First-principles data

Task: estimate the EAM (force field) result for TiMo₂Pt (space group P4₂/mmc).
Answer: VRH shear modulus G 78.58 GPa, polycrystalline Young's modulus (Hill) 209.6 GPa, stiffness matrix element C11 348.4 GPa, stiffness matrix element C12 124.1 GPa, stiffness matrix element C13 137.1 GPa and stiffness matrix element C33 405.7 GPa

In experiments on unstrained MgO (Fm-3m), the shear modulus is 131 GPa, the Young's modulus is 310 GPa (ceramic, typical value) and the Poisson's ratio is 0.18 (298 K).
Q: What does DFT (PBEsol) give for MgO (space group Fm-3m) (+3% shear strain between [110] and [001])?
A: The VRH shear modulus G is 124.6 GPa, the polycrystalline Young's modulus (Hill) is 295.9 GPa, the E_strain is 3.788 meV atom⁻¹, the shear stress is 4.326 GPa and the ν_H is 0.187.

Task: estimate the PET-OMAD-S (machine-learned potential) result for Zn₄S₃O (space group P4̄3m).
Answer: VRH shear modulus G 34.25 GPa, polycrystalline Young's modulus (Hill) 90.99 GPa, ω_max(Γ) of the simulation cell 394.4 1/cm, mixing energy relative to ZnS and ZnO in the F4̄3m structure 63.75 meV atom⁻¹, ν_H 0.329 and longitudinal sound velocity v_l (polycrystalline) 5.441 km/s

Q: What does PET-OMat-S (machine-learned potential) give for WRuN (space group P4/nmm)?
A: The VRH shear modulus G is 139.2 GPa, the polycrystalline Young's modulus (Hill) is 365.5 GPa, the stiffness matrix element C11 is 628.8 GPa, the stiffness matrix element C12 is 216.1 GPa, the stiffness matrix element C13 is 197.8 GPa and the stiffness matrix element C33 is 473.8 GPa.

Q: What does DFT (PBEsol) give for rutile-type magnesium hydride?
A: The VRH shear modulus G is 32.62 GPa, the polycrystalline Young's modulus (Hill) is 80.85 GPa, the stiffness matrix element C11 is 68.52 GPa, the stiffness matrix element C12 is 41.20 GPa and the stiffness matrix element C13 is 31.23 GPa.

Q: What does DFT (PBEsol) give for zircon-type YAsO4 (space group I41/amd)?
A: The VRH shear modulus G is 56.62 GPa, the polycrystalline Young's modulus (Hill) is 149.2 GPa, the stiffness matrix element C11 is 240.3 GPa, the stiffness matrix element C12 is 43.35 GPa, the stiffness matrix element C13 is 93.32 GPa and the stiffness matrix element C33 is 318.4 GPa.

Q: What does DFT (PBEsol) give for B₄SbP₃ (space group P4̄3m)?
A: The VRH shear modulus G is 132.3 GPa, the polycrystalline Young's modulus (Hill) is 305.6 GPa, the ω_max(Γ) of the simulation cell is 787.8 1/cm, the mixing energy relative to BP and BSb in the F4̄3m structure is 115.0 meV atom⁻¹, the ν_H is 0.155 and the Vickers hardness (empirical model) is 19.98 GPa.

Task: estimate the DFT (PBEsol) result for SrGaSiH (space group P3m1).
Answer: VRH shear modulus G 45.13 GPa, polycrystalline Young's modulus (Hill) 106.5 GPa, stiffness matrix element C11 153.9 GPa, stiffness matrix element C12 35.85 GPa and stiffness matrix element C13 24.43 GPa

Q: What does PET-OMAD-S (machine-learned potential) give for ZrNi₂Si₂ (space group I4/mmm)?
A: The VRH shear modulus G is 66.92 GPa, the polycrystalline Young's modulus (Hill) is 177.2 GPa, the stiffness matrix element C11 is 231.1 GPa, the stiffness matrix element C12 is 105.7 GPa, the stiffness matrix element C13 is 148.1 GPa and the stiffness matrix element C33 is 259.2 GPa.

Task: estimate the PET-OMAD-S (machine-learned potential) result for Ta₂TiC₃ (space group Immm).
Answer: VRH shear modulus G 165.4 GPa, polycrystalline Young's modulus (Hill) 414.7 GPa, ν_H 0.253, longitudinal sound velocity v_l (polycrystalline) 6.560 km/s, polycrystalline transverse sound velocity 3.771 km/s and Debye temperature from elastic constants 567.5 K

Q: What does DFT (PBEsol) give for Ba4SeO3 (space group Pm-3m)?
A: The VRH shear modulus G is 32.35 GPa, the polycrystalline Young's modulus (Hill) is 81.84 GPa, the ω_max(Γ) of the simulation cell is 222.8 1/cm, the ν_H is 0.265, the longitudinal sound velocity v_l (polycrystalline) is 4.280 km/s and the polycrystalline transverse sound velocity is 2.420 km/s.

In experiments on SiC (3C (β), F-43m) at ambient pressure, the Poisson's ratio is 0.14. In experiments on SiC (F-43m) at ambient pressure, the Young's modulus is 450 GPa (polycrystal, CVD, average of commercial grades) and the C44 is 236 GPa. In experiments on SiC (cubic, F-43m) at ambient pressure, the C11 is 390 GPa. In experiments on SiC (β, F-43m) at ambient pressure, the shear modulus is 186 GPa and the C12 is 142 GPa (single crystal, 298 K).
Task: estimate the PET-OMAD-S (machine-learned potential) result for 3C-silicon carbide (pressurized to 2 GPa).
Answer: VRH shear modulus G 175.0 GPa, polycrystalline Young's modulus (Hill) 415.2 GPa, stiffness matrix element C11 378.2 GPa, stiffness matrix element C12 141.8 GPa, stiffness matrix element C44 227.6 GPa and ν_H 0.186

Task: estimate the DFT (PBEsol) result for antifluorite rubidium selenide (space group Fm3̄m) ((001) plane strained biaxially by +0.75%).
Answer: VRH shear modulus G 7.02 GPa, polycrystalline Young's modulus (Hill) 18.22 GPa, E_strain 0.328 meV atom⁻¹, ⟨σ_∥⟩ (tension positive) 0.225 GPa and ν_H 0.297

Q: What does PET-OMAD-S (machine-learned potential) give for A15 V₃Sb?
A: The VRH shear modulus G is 84.56 GPa, the polycrystalline Young's modulus (Hill) is 218.9 GPa, the stiffness matrix element C11 is 317.1 GPa, the stiffness matrix element C12 is 107.4 GPa, the stiffness matrix element C44 is 73.21 GPa and the ν_H is 0.294.

Q: What does DFT (PBEsol) give for InGaAlN₃ (space group P3m1)?
A: The VRH shear modulus G is 81.97 GPa, the polycrystalline Young's modulus (Hill) is 211.7 GPa, the stiffness matrix element C11 is 298.8 GPa, the stiffness matrix element C12 is 106.8 GPa and the stiffness matrix element C13 is 88.01 GPa.

Task: estimate the PET-OMAD-S (machine-learned potential) result for SiC₇ (space group P4̄3m).
Answer: VRH shear modulus G 309.9 GPa, polycrystalline Young's modulus (Hill) 711.0 GPa, ω_max(Γ) of the simulation cell 1223 1/cm, enthalpy of mixing ΔH_mix with respect to pure Fd3̄m silicon and Fd3̄m carbon 408.9 meV atom⁻¹, ν_H 0.147 and Vickers hardness (empirical model) 46.79 GPa

Q: What does DFT (PBEsol) give for ordered ZnTe₀.₅Se₀.₅ (space group P4̄m2)?
A: The VRH shear modulus G is 25.18 GPa, the polycrystalline Young's modulus (Hill) is 65.59 GPa, the ω_max(Γ) of the simulation cell is 195.9 1/cm, the mixing energy relative to ZnSe and ZnTe in the F4̄3m structure is 22.82 meV atom⁻¹, the ν_H is 0.303 and the longitudinal sound velocity v_l (polycrystalline) is 3.994 km/s.

Q: What does MACE-MPA-0 (machine-learned potential) give for Ga2Ge (space group I4/mcm)?
A: The VRH shear modulus G is 6.67 GPa, the polycrystalline Young's modulus (Hill) is 19.21 GPa, the stiffness matrix element C11 is 60.96 GPa, the stiffness matrix element C12 is 47.12 GPa, the stiffness matrix element C13 is 50.39 GPa and the stiffness matrix element C33 is 65.62 GPa.

Task: estimate the DFT (PBEsol) result for zircon lutetium orthovanadate.
Answer: VRH shear modulus G 54.86 GPa, polycrystalline Young's modulus (Hill) 146.4 GPa, stiffness matrix element C11 268.4 GPa, stiffness matrix element C12 56.13 GPa, stiffness matrix element C13 92.91 GPa and stiffness matrix element C33 317.1 GPa

When PbTe (Fm-3m) is measured, the shear modulus is 21.1 GPa (rock salt, ultrasonic sound velocity), the Young's modulus is 56 GPa (cubic, 293 K, polycrystal average from single-crystal data), the C11 is 105.3 GPa (single crystal, 300 K), the C12 is 7 GPa (single crystal, 300 K) and the C44 is 13 GPa (altaite, 298 K).
Task: estimate the rev-vdW-DF2 result for rock-salt PbTe (space group Fm-3m).
Answer: VRH shear modulus G 23.63 GPa, polycrystalline Young's modulus (Hill) 58.94 GPa, stiffness matrix element C11 107.0 GPa, stiffness matrix element C12 4.75 GPa and stiffness matrix element C44 13.27 GPa

Experimentally, BAs (F-43m) has a shear modulus of 128 GPa (zincblende, single crystal, averaged), a Young's modulus of 388 GPa (cubic, single crystal), a C11 of 285 GPa (zinc blende, single crystal, surface acoustic waves and picosecond ultrasonics), a C12 of 79.5 GPa (zinc blende, single crystal, from C11 and literature bulk modulus) and a C44 of 149 GPa (zinc blende, single crystal, 300 K, picosecond ultrasonics with literature bulk modulus).
Task: estimate the DFT (PBEsol) result for c-boron arsenide.
Answer: VRH shear modulus G 127.8 GPa, polycrystalline Young's modulus (Hill) 294.3 GPa, stiffness matrix element C11 276.6 GPa, stiffness matrix element C12 72.88 GPa and stiffness matrix element C44 148.7 GPa

Task: estimate the DFT (PBE) result for ordered Na₀.₂₅Li₀.₇₅Br (space group Pm3̄m).
Answer: VRH shear modulus G 14.54 GPa, polycrystalline Young's modulus (Hill) 36.24 GPa, ω_max(Γ) of the simulation cell 200.2 1/cm, mixing energy relative to NaBr and LiBr in the Fm3̄m structure 25.29 meV atom⁻¹, ν_H 0.246 and longitudinal sound velocity v_l (polycrystalline) 3.611 km/s

Q: What does DFT (PBEsol) give for In₂AsN (space group P4̄m2)?
A: The VRH shear modulus G is 26.15 GPa, the polycrystalline Young's modulus (Hill) is 70.99 GPa, the ω_max(Γ) of the simulation cell is 430.4 1/cm, the mixing energy relative to InAs and InN in the F4̄3m structure is 198.0 meV atom⁻¹, the ν_H is 0.357 and the longitudinal sound velocity v_l (polycrystalline) is 4.339 km/s.

Q: What does PET-OMAD-S (machine-learned potential) give for PdS (space group P42/mmc)?
A: The VRH shear modulus G is 17.88 GPa, the polycrystalline Young's modulus (Hill) is 50.76 GPa, the stiffness matrix element C11 is 137.1 GPa, the stiffness matrix element C12 is 53.96 GPa, the stiffness matrix element C13 is 112.8 GPa and the stiffness matrix element C33 is 228.0 GPa.